1. InScYN3 [P3m1]: DFT-LDA calculated largest spacing between adjacent energy levels near the Fermi level 0.848 eV, calculated electronic gap between occupied and empty levels 0.848 eV
2. BiSbSe2Te [R3m]: PET-OMat-S+D3(BJ) (machine-learned potential) incompressibility 31 GPa; vs experiment: BiSbSe2Te (alloy, R-3m): bulk modulus = 46.5 GPa (high-pressure X-ray diffraction)
3. NbLaO4 [I41/a]: PET-OMAD-S (machine-learned potential) mean atomic volume 14.2 Å³ per atom; vs experiment: NbLaO4 (C2/c): volume = 13.95 Å³/atom (diffraction)
4. Cr2Rb3Cl9 [P63/mmc], substitutional Ta on the Cr site (TaCr), 1 in 4: HSE06 hybrid DFT calculated largest spacing between adjacent energy levels near the Fermi level 2.846 eV, calculated electronic gap between occupied and empty levels 0.576 eV, total spin magnetic moment of the cell 11 Bohr magnetons, maximum local spin moment 3.271 Bohr magnetons
5. rutile-type IrO2, (100)-oriented surface, 9.0 Å film: DFT (PBE) electron work function 6.31 eV
6. LiNCO [Cm]: DFT (PBE) cell length a 5.714 Å, lattice parameter b 3.301 Å, lattice constant c 5.160 Å, calculated density 1.800 g/cm^3, average nearest-neighbor distance ⟨d_NN⟩ 1.447 Å, average nearest-neighbor distance around Li (CN = 6) 2.247 Å
7. rocksalt MgO, (001)-oriented surface, 10.6 Å film: PBE+D3 ionization potential (IP) 5.25 eV; vs experiment: MgO (Fm-3m): ionisation energy = 6.7 eV (MIES)
8. cubic AlCs3F6, (110)-oriented surface, 6.5 Å film: DFT (PBEsol) EA 1.31 eV
9. MnLaAs [P4/nmm], (100)-oriented surface, 10.0 Å film: DFT-LDA (remark: doubtful: it includes the strain energy of another functional's geometry) surface energy 1.23 J/m^2
10. LiNa2 [Cmcm]: DFT (PBEsol) average nearest-neighbor distance around Li (CN = 12) 3.497 Å
11. GaZnNi2 [P4/mmm], (110)-oriented surface, 10.1 Å film: SevenNet-0 (machine-learned potential) surface energy 1.13 J/m^2
12. Sc3B5As8 [Pm], substitutional C on the As site (CAs) (site 8 of 8), 1 in 16: PBE+rVV10L D(E) averaged from about 0.4 eV below to about 0.4 eV above E_F 0.319 states/eV per atom